WVGeSi₃ (Cm) | r²SCAN | V/N 13.4 A^3/atom
SnGeSi₄ (P3m1), at 4 GPa | PBEsol | V/N 21.6 A^3/atom
Al5P4Sb (I-4), -4.5% biaxial strain in the (001) plane | r²SCAN | V/N 20.9 A^3/atom
Cs₂NaTaSe₄ (I4̄2m) | PBEsol | V/N 33.9 A^3/atom
BaSr₂ZnTe₄ (P2/m) | rMS-RPBEl | V/N 38.3 A^3/atom
copper aluminum telluride (P4̄m2) | PBEsol | V/N 26.8 A^3/atom
Y₂AsN (P4/mmm), at 2.5 GPa | HSE06 | V/N 19.4 A^3/atom
kesterite Cu₂ZnGeTe₄, -1% biaxial strain in the (001) plane | PBEsol | V/N 26.3 A^3/atom
Ta2Se (P4/nmm) | r2SCAN+D3(BJ) | V/N 18.7 A^3/atom [measured: volume 18.67 Å³/atom (diffraction)]
HfNi5 (Cmmm), +3% biaxial strain in the (100) plane | HISS | V/N 12.1 A^3/atom
Y2S2Se (Immm) | r2SCANh+SOC | V/N 27.6 A^3/atom
monoclinic sodium azide | HSE06 | V/N 14.9 A^3/atom
Sr₂Au₄ZnAgAl₄ (C2/m), at 1 GPa | r2SCAN+D4 | V/N 20.5 A^3/atom
Ti₂RuZn (P4/mmm) | r²SCAN | V/N 14.8 A^3/atom
Fe₇Co (R3̄m) | HSE06 | V/N 12.2 A^3/atom
KScSeTe (R3m) | TM | V/N 28.5 A^3/atom
NiCu₄ (I4/m), -2.4% biaxial strain in the (001) plane | HSE03 | V/N 11.4 A^3/atom
PtCu₂Al₄ (Cmmm) | PBEsol | V/N 14.5 A^3/atom
YRu₂In₂C (P4/mmm) | r²SCAN | V/N 17.6 A^3/atom
gallium orthoniobate (I4̄) | LDA | V/N 24.4 A^3/atom [measured: GaNbO4 (C2): volume 12.59 Å³/atom (diffraction)]
Si₃Ge (C2/m) | PBEsol | V/N 20.6 A^3/atom
Fr₂Na₃Cl₅ (C2/m) | HSE06 | V/N 31.8 A^3/atom
SrCd2Al3 (P6/mmm) | PBEsol | V/N 22.0 A^3/atom
AlB2-type hafnium diboride, +1% uniaxial strain along [1-100] | PBEsol | V/N 9.8 A^3/atom [measured: unstrained HfB2 (P6/mmm): volume 9.90 Å³/atom (diffraction)]